Compound	Symmetry	System	Theory	Remark	Top optical phonon [cm⁻¹]	expt.
orthorhombic SiS2	-	external pressure of 4 GPa	PBE+D3(BJ)	without LO-TO splitting	629	SiS2 (bulk chain structure of edge-sharing tetrahedra, Ibam) at ambient pressure: highest zone-centre phonon 630 cm⁻¹ (Raman)
HfSSe	#156	[0001] axis strained by -4.5%, remaining dimensions unchanged	MACE-MPA-0+D3(BJ) (machine-learned potential)	without LO-TO splitting	315	-
B2 AlRu	#221	-	PBE	without LO-TO splitting	309	-
Ti4Ni4GeSi3	#6	-	MACE-MPA-0 (machine-learned potential)	without LO-TO splitting	375	-
anti-K2NiF4-type Ca4Sb2O	-	at the lattice parameters of Ca4Bi2O	r²SCAN+rVV10	without LO-TO splitting	328	-
CdZnIn4O8	F-43m	-	MACE-MPA-0 (machine-learned potential)	without LO-TO splitting	596	-
LiAg2Al2	P4/nmm	-	PET-OMAD-S (machine-learned potential)	without LO-TO splitting	323	-
BAs	-	nanosheet	PBE	without LO-TO splitting	815	-